Simulation summary

cesium thallium trichloride [Fm-3m] was studied in PBEsol, where its conduction-band effective mass equals 0.26 m_0.
Within MACE-MPA-0 (machine-learned potential), MoSi2C3 [Imm2] (-0.75% strain applied along the [100] axis) is found to have an E_strain of 0.559 meV/atom and a σ_uniaxial (tensile > 0) of -2.094 GPa.
Within MACE-MPA-0 (machine-learned potential), ordered GaAs0.8Sb0.2 [R3m] is found to have a V/N of 24.8 Å³/atom.
A sheet of Hf2Ti2S4TeSe3 (+1.5% uniaxial strain along a shortest lattice vector, other dimensions held) was studied in LDA (remark: doubtful), where its electron affinity χ equals 5.58 eV.
LaPt [Cmcm] was studied in PBEsol, where its N(E) within ~0.2 eV of EF equals 0.723 states/eV per atom, its mean carrier speed at the Fermi energy equals 5.507 10⁵ m/s, its intraband plasma frequency ωp (isotropic average) equals 5.417 eV and its directionally averaged resistivity–mean free path product equals 10.86 10⁻¹⁶ Ω m².
cubic SrTiO3 [Pm-3m] (-3% biaxial strain in the (001) plane) was studied in GW (G0W0 from PBE), where its computed bandgap equals 3.23 eV. Experiment gives unstrained SrTiO3 (Pm-3m) a band gap of 3.2 eV (bulk).
Within PET-MAD-S 1.6 (machine-learned potential), BaAl4 [I4/mmm] is found to have a lowest optical phonon frequency at Γ (imaginary shown as negative) of 100.5 cm⁻¹.
Pb2HgSTe2 [P3m1] was studied in PBEsol, where its V/N equals 37.9 Å³/atom.
VAl5 [R-3c] (biaxial ε∥ = -1%, (0001) plane) was studied in PBEsol, where its N(E) within ~0.4 eV of EF equals 0.397 states/eV per atom.
Within MACE-MPA-0 (machine-learned potential), TlGaTeSe [Ama2] is found to have a formation energy from the elements of -0.48 eV/atom.
WSbBr [P-6m2] was studied in rev-vdW-DF2, where its N(E) within ~0.2 eV of EF equals 0.783 states/eV per atom.
SnCSi6 [P-42m] (+1.5% strain applied along the [001] axis) was studied in RPBE, where its E_strain equals 1.366 meV/atom and its σ_uniaxial (tensile > 0) equals 1.580 GPa.
NbCrN [P4/nmm] was studied in rSCAN, where its N(E) within ~0.2 eV of EF equals 0.387 states/eV per atom.
Within PBEsol, In6Se7 [P21/m] (at p = 0.5 GPa) is found to have a unit-cell parameter a of 9.375 Å, a unit-cell parameter b of 4.057 Å, a cell length c of 17.40 Å, a theoretical density of 6.338 g/cm3, an avg. NN distance rNN of 2.717 Å and a minimum first-shell coordination distance d_min of Se of 2.653 Å. Measurements on In6Se7 (P21/m) find a = 9.433 Å (on the paper's own axes).
MgLaLuO4 [I4mm] was studied in r2SCAN, where its formation energy from the elements equals -3.42 eV/atom.
SrBiO2I [Cmcm] (biaxial ε∥ = +1%, (010) plane) was studied in PBEsol, where its static relative permittivity equals 14.3.